| Crystal | Space group | Case | Method | Result | observed |
|---|---|---|---|---|---|
| B2 Ir2 Zn1(103) slab | I4/mmm, no. 139 | - | PBE | surface energy 1.58 J m⁻² | - |
| Al8 Au4 Sm1 | I4/mmm, no. 139 | - | r2SCAN | crystallographic density Dx 8.46 g/cc; E_hull (compound itself excluded from the hull) 210 meV atom⁻¹; electronic DOS g(EF) 0.32 per eV per atom | - |
| Ba2 Ga1 O5 Sc1 | Imma, no. 74 | ion: Cr3+, site: Sc | NEVPT2 | position of the Cr³⁺ ⁴T_2 absorption band 1.86 eV; position of the Cr³⁺ ⁴T_1(⁴F) absorption band 2.92 eV | - |
| LiIr2Al | Fm-3m | (210) surface | r2SCAN | surface energy 2.31 J m⁻² | - |
| Br2 P2 Pd1 | P2₁/c, no. 14 | - | r2SCAN | crystallographic density Dx 4.13 g/cc; E_hull (compound itself excluded from the hull) 4 meV atom⁻¹; cohesive energy Ec 3.17 eV per atom | - |
| chalcopyrite MgSiP2 | I-42d | (103) surface | r2SCAN+rVV10 | surface energy 1.14 J m⁻² | - |
| monazite-type BiPO₄ | P2₁/c, no. 14 | - | G₀W₀@r2SCAN (with r2SCAN's spin-orbit coupling added) | theoretical lowest direct G₀W₀ quasiparticle gap including SOC 5.43 eV; theoretical G₀W₀+SOC gap difference Eg(direct) − Eg(fundamental) 0.10 eV | - |
| Ba1 N1 O2 Ta1 | P4/mmm, no. 123 | - | r2SCAN+rVV10 | crystallographic density Dx 8.83 g/cc; cohesive energy Ec 6.87 eV per atom | - |
| wolframite-type InVO4 | P2/c | - | HSE06 | theoretical lowest direct bandgap 3.05 eV | - |
| Ac3 Sn1 | Pm3̄m, no. 221 | - | PBE | net magnetic moment μ 0.00 μB per atom | - |
| Au1 Cs1 Sn2 | Cmcm, no. 63 | compare: mixture | BEEF-vdW against the same mixture | ΔE vs. competing-phase mixture (BEEF-vdW) 10 meV atom⁻¹ | - |
| HO–Si–Si(O)–Br surface dimer under +1.5% strain | - | - | VASP (PBE, half hole) | oxygen 1s binding-energy shift ΔEB -0.49 eV | - |
| C40 NbSi₂ | P6₂22, no. 180 | - | r2SCAN | mean atomic volume 14.6 Å³ per atom | volume 14.60 Å³/atom (diffraction) |
| H2 N2 Th1(101̄) slab | P2₁/c, no. 14 | - | r2SCAN+rVV10 | surface energy 0.87 J m⁻² | - |
| Zn-doped GaAs (10^20 cm⁻³) grown at 900 °C with an anion share of 1 | - | - | VASP (PBEsol with hybrid band edges) | base-10 logarithm of the hole concentration per cm³ 19.81; log10 of the solid solubility limit in atoms/cm³ 20.17; supersaturation expressed as a chemical potential difference -0.0742 eV | - |
| O2 Rb1 Y1 | R3̄m, no. 166 | - | r2SCAN | formation energy from the elements -2.96 eV per atom | - |
| Cu2 Pd1(011̄1) slab | P3̄m1, no. 164 | - | PBE | work function φ 4.90 eV | - |
| TbAsS | Pnma | - | r2SCAN | average surface energy γ_avg of the Wulff particle 0.73 J m⁻²; percentage of total facet area from the dominant form in the equilibrium morphology 51 %; flatness of the minimum-surface-energy crystal shape 1.21; elongation of the crystal's equilibrium form 1.09; equilibrium morphology sphericity 0.90; 5 nm particle formation energy -1.691 eV per atom | - |
| Al1 As1 O6 Sr2 | Fm3̄m, no. 225 | - | r2SCAN+rVV10 | STH binding energy 0.24 eV; energy of the self-trapped hole level above the valence band maximum 1.00 eV | - |
| Ag1 Au2 Th1 | Pmmn, no. 59 | - | r2SCAN | E_hull (compound itself excluded from the hull) 19 meV atom⁻¹; electronic DOS g(EF) 0.57 per eV per atom | - |
| B1 Ta2(021) slab | Cmcm, no. 63 | - | r2SCAN | work function φ 4.22 eV | - |
| Ta2SiB2 | Cmcm | no spin | r2SCAN+rVV10 | crystallographic density Dx 11.28 g/cc; cohesive energy Ec 7.33 eV per atom; electronic DOS g(EF) 0.38 per eV per atom | - |
| Cu on Pd(100) (substrate temperature 370 K, deposition rate 0.001 ML/s) | - | - | PBE barriers and bonds in kinetic Monte Carlo | log₁₀ of the surface density of islands in 1/cm² 12.14; uncovered seed fraction at 1 ML 0.593 % | - |
| Cu1 Ni3 Sr1 Zn1 | P6̄m2, no. 187 | - | r2SCAN | mean atomic volume 14.9 Å³ per atom | - |
| F6 Ni1 Pb2 | I4/mmm, no. 139 | - | r2SCAN+U | formation energy from the elements -2.49 eV per atom | - |
| HfNI | Pmmn | - | HSE06 | theoretical E_gap 2.60 eV | - |
| Lu2 Ru1 | I4/mcm, no. 140 | - | PBE | crystallographic density Dx 10.96 g/cc; cohesive energy Ec 5.42 eV per atom; electronic DOS g(EF) 0.54 per eV per atom | - |
| Gd1 P1 Zr1(001) slab | I4/mmm, no. 139 | - | r2SCAN | dissociation barrier of adsorbed H₂ (r2SCAN) 0.40 eV; H₂ dissociation barrier starting from the gas-phase molecule at the r2SCAN level 0.30 eV; r²SCAN co-adsorption energy of adjacent H₂ fragments -1.03 eV; H₂ dissociation TS energy (r2SCAN) 0.30 eV; r2SCAN molecular adsorption energy of H₂ -0.11 eV | - |
| Cu1 Ga1 O3 Tl2 | Cm, no. 8 | - | HSE06+D3 | formation energy from the elements -0.94 eV per atom | - |
| Hf2 Re3 W3 Y1 | P3̄m1, no. 164 | - | r2SCAN | mean atomic volume 18.1 Å³ per atom | - |
| Lu1 Ni4 Sn1 | F4̄3m, no. 216 | - | PBE | crystallographic density Dx 10.19 g/cc; E_hull (compound itself excluded from the hull) 3 meV atom⁻¹; cohesive energy Ec 4.79 eV per atom; electronic DOS g(EF) 0.79 per eV per atom | - |
| As1 Cu1 Ga2 S2 | I4̄m2, no. 119 | - | r2SCAN | mean atomic volume 20.0 Å³ per atom | - |